First-principles data

tetragonal LaPdPtSi2 (P4/nmm) by DFT-r2SCAN -> La 5d electron count per atom (filled states) 2.2, La 5d-band center vs. EF (occupied states) -2.83 eV, La 4f electron count per atom (filled states) 0.2, La 4f-band center vs. EF (occupied states) -2.27 eV, Pd 4d electron count per atom (filled states) 9.2, Pd 4d-band center vs. EF (occupied states) -3.70 eV
monoclinic La2Ir2Si2C (C2/m) by DFT-r2SCAN -> DOS at the Fermi level 0.54 per eV per atom
orthorhombic BaSrCuS3 (Cmcm) by r²SCAN+rVV10 -> PDOS(EF) of barium 5d orbitals per eV per atom of Ba 0.090, PDOS(EF) of strontium 4d orbitals per eV per atom of Sr 0.11, PDOS(EF) of copper 3d orbitals per eV per atom of Cu 1.02, PDOS(EF) of sulfur 3p orbitals per eV per atom of S 0.79
GdB6 (Pm-3m) by DFT-r2SCAN -> bulk modulus 179 GPa [measured: bulk modulus 190 GPa (single crystal, 298 K, X-ray compression)]
cubic La6ScSe8 (Fm-3m) by r²SCAN+rVV10 -> La 5d electron count per atom (filled states) 2.0, La 4f electron count per atom (filled states) 0.2, La 4f-band center vs. EF (occupied states) -2.66 eV, Sc 3d electron count per atom (filled states) 1.7, Sc 3d-band center vs. EF (occupied states) -3.42 eV, Se 4p electron count per atom (filled states) 4.5
Pb2TmSbO6 (C2/c) by DFT-r2SCAN -> NN Sb–O separation 1.99 angstrom, NN Tm–O separation 2.17 angstrom, NN Pb–O separation 2.47 angstrom
Ti6NiGe2 (P-62m) by DFT-r2SCAN -> Ti 3d electron count per atom (filled states) 2.9, Ti 3d-band center vs. EF (occupied states) -1.44 eV, Ni 3d electron count per atom (filled states) 8.7, Ni 3d-band center vs. EF (occupied states) -2.88 eV, Ge 4s electron count per atom (filled states) 1.4, Ge 4s-band center vs. EF (occupied states) -9.03 eV
MnSi (P21/c) by DFT-r2SCAN -> bulk modulus 184 GPa [measured: MnSi (P213): bulk modulus 164 GPa]
tetragonal CaPt5As (P4/mmm) by DFT-r2SCAN -> average Bader volume of Ca 10.4 Å3, average Bader volume of Pt 18.9 Å3, average Bader volume of As 12.5 Å3
monoclinic PbAuF5 (C2/c) by r²SCAN+rVV10 -> F 2p electron count per atom (filled states) 5.5, centre of gravity of the occupied F 2p states with respect to the top of the valence band -3.36 eV
Sc7In3N2 (Cmmm) by DFT-r2SCAN -> imaginary part of the interband dielectric function at 0.5 eV 25, imaginary part of the interband dielectric function at 0.75 eV 14, imaginary part of the interband dielectric function at 1 eV 16, imaginary part of the interband dielectric function at 1.25 eV 16, imaginary part of the interband dielectric function at 1.5 eV 20, imaginary part of the interband dielectric function at 2 eV 18
cubic Yb4As3 (I-43d) by DFT-r2SCAN -> wavelength of the dip in reflectivity 580 nm, reflectivity at the bottom of the spectral dip 24 %
rhombohedral MnSc2ZrS6 (R3) by DFT-r2SCAN -> net magnetization 0.00 μB per atom
AgRhIO6 (P-31c) by DFT-r2SCAN -> NN I–O separation 1.92 angstrom, NN Rh–O separation 1.99 angstrom, NN Ag–O separation 2.36 angstrom
monoclinic ordered In0.2Ga0.6Al0.2 (C2/m) by DFT-r2SCAN -> σ_abs/V for a small spherical nanoparticle in water at λ = 400–700 nm 4.4 μm²/μm³, σ_abs/V for a small spherical nanoparticle in water at λ = 700–1350 nm 1.3 μm²/μm³
triclinic C7H13CoN12 (P-1) by r²SCAN+rVV10 -> H 1s electron count per atom (filled states) 0.6, centre of gravity of the occupied H 1s states with respect to the top of the valence band -6.51 eV